CoVP2 (space group P63/mmc), (11-20) surface, 6.6 Å film by DFT (PBE) => surface energy 1.91 J/m2
GeHfO8TiZr (space group P2) by DFT (PBEsol) (remark: doubtful) => hole mass (harmonic mean over directions) 2.623 m_e
L12 Au3Pt, neutral gold interstitial (Au(i)), 32 atoms per supercell by DFT (PBE) (remark: doubtful) => density of states within about 0.4 eV of the Fermi level 0.389 states/eV per atom
(001)-oriented B1 silicon carbide surface, 4.1 Å thick by r2SCAN meta-GGA (remark: doubtful: it includes the strain energy of another functional's geometry) => surface energy 1.57 J/m2; vs experiment: SiC (phase not stated): mean surface energy = 2.8 J/m² (ceramic)
(10-10)-oriented wurtzite aluminum phosphide surface, 6.7 Å thick by DFT (PBE) => electron affinity 3.95 eV
ordered Mg0.5Zn0.5O (space group P3m1), neutral interstitial copper atom (Cu(i)), supercell size: 32 atoms, reference: pure elements by DFT (PBE) => formation energy 3.64 eV
covellite copper(II) sulfide (space group P63/mmc), neutral vacancy on the sulfur sublattice (V(S)) (5-fold site), 36 atoms per supercell by DFT (PBE) => mean outward shift of the defect site's first shell of neighbours -0.460 Å, largest shift of a host atom 0.603 Å
SnGePCl (space group Pmn21) by DFT-LDA => hole mass (harmonic mean over directions) 0.489 m_e
ordered LiTa0.5Nb0.5O3 (space group Amm2) by DFT (PBE) => bulk modulus 69 GPa
Mg3Cd (space group P63/mmc) by WC => density of states within about 0.2 eV of the Fermi level 0.313 states/eV per atom
AgTi2 (space group I4/mmm), substitutional gold on the silver site (Au(Ag)), 1/9 substitution by DFT (PBEsol) (remark: doubtful: it includes the strain energy of another functional's geometry) => substitution energy -0.90 eV
(11-20)-oriented Al3As2Sb surface (space group P3m1), 8.3 Å thick by r2SCAN+rVV10 => electron affinity 4.17 eV
Mn2SSe (space group P3m1), (11-20) surface, 8.0 Å film by vdW-DF2 (remark: not the ground state; doubtful) => density of states within about 0.2 eV of the Fermi level 0.427 states/eV per atom, spin polarisation near the Fermi level -22.63 %
cubic cesium zirconium iodide, substitutional tantalum on the zirconium site (Ta(Zr)), 1/4 substitution by PBEsol0 (remark: doubtful: the cells may be in different spin or electronic states, so their differences needn't come from the stated change) => theoretical widest gap near the Fermi level 1.960 eV
ordered W0.5Mo0.5SeTe (space group P3m1), neutral vacancy on the tungsten sublattice (V(W)), supercell size: 24 atoms, reference: pure elements by PET-OMat-S (machine-learned potential) (remark: doubtful: it includes the strain energy of another functional's geometry) => formation energy 2.56 eV
B20-type manganese monogermanide by DFT (PBEsol) => formation energy -0.19 eV/atom
AlN3ScY (space group C2/m) by DFT (PBE) => lattice constant a 10.55 Å, lattice constant b 3.219 Å, lattice constant c 9.060 Å
PtCu2Al2 (space group C2/m), (001) surface, 17.8 Å film by DFT (PBE) => mean distance to the nearest neighbour 2.526 Å, distance between the film's outermost nuclei 16.28 Å, shortest distance between two atoms 2.469 Å
WO3 (space group Pm-3m) by DFT (PBEsol) => volume 13.7 Å³/atom; vs experiment: WO3 (P21/c): volume = 13.22 Å³/atom (diffraction)
HfS2Se2Sn (space group C2/m) by PBE+D3(BJ) => mean spacing of the layers 6.004 Å
Au (gold) (space group Im-3m), substitutional magnesium (Mg(Au)), 1/32 substitution by DFT (PBEsol) => lattice constant a 3.240 Å, mean distance from the doped site to its 8 nearest neighbours 2.792 Å, change in volume per atom -0.087 %
Ir4ZnAlB4 (space group C2/m), (110) surface, 8.5 Å film by DFT (PBEsol) => density of states within about 0.2 eV of the Fermi level 0.580 states/eV per atom
D022-TiGa3 (space group I4/mmm), (100) surface, 3.7 Å film by r2SCAN meta-GGA (remark: doubtful: it includes the strain energy of another functional's geometry) => surface energy 1.57 J/m2
beta-silicon nitride, substitutional carbon on the nitrogen site (C(N)) (site 2 of 2), 1/16 substitution by HSE06@PBE => theoretical widest gap near the Fermi level 3.187 eV, theoretical gap between filled and empty levels 1.926 eV, net spin moment of the cell 1 μB, largest spin moment on one atom 0.226 μB; vs experiment: undoped Si3N4 (amorphous): band gap = 5.0 eV (approximate value)
TlI (space group I4/mmm), Cd substituting for Tl, under +1% of biaxial strain in the (001) plane, 1 in 16 by HSE06 hybrid DFT => theoretical widest gap near the Fermi level 0.991 eV, theoretical gap between filled and empty levels 0.542 eV, net spin moment of the cell 1 μB, largest spin moment on one atom 0.353 μB; vs experiment: undoped TlI (Cmcm): band gap = 2.79 eV
ordered InSe0.5S0.5 (space group R3m), 2D sheet, 2-layer by BLYP+D3(BJ) => theoretical smallest direct gap 1.005 eV
ordered BeSe0.25S0.75 (space group P-43m) by DFT (PBEsol) => mean electronic relative permittivity 5.588, long-wavelength refractive index (mean over directions) 2.364, birefringence (extraordinary less ordinary index) 0.000
Nb2WMo2 (space group R-3m), (0001) surface, 9.2 Å film by PET-MAD-S 1.6 (machine-learned potential) => surface energy 3.24 J/m2
Au2PdPt12 (space group C2/m) by DFT (PBE) => density 19.83 g/cm³, mean distance to the nearest neighbour 2.799 Å, lattice constant a 4.862 Å, lattice constant b 8.424 Å, lattice constant c 11.73 Å, β of the conventional cell 97.89 °
(001)-oriented orthorhombic nickel monosilicide surface (space group Pnma), 11.0 Å thick by r2SCAN meta-GGA => surface energy 2.06 J/m2
Ge4Si5Sn3 (space group P31m) by PET-OMat-S (machine-learned potential) => longitudinal speed of sound in a polycrystal 5.048 km/s, transverse speed of sound in a polycrystal 2.993 km/s, elastic Debye temperature 336.2 K
MoSTe, 2D sheet by HSE06 hybrid DFT (remark: doubtful) => ionization energy 4.83 eV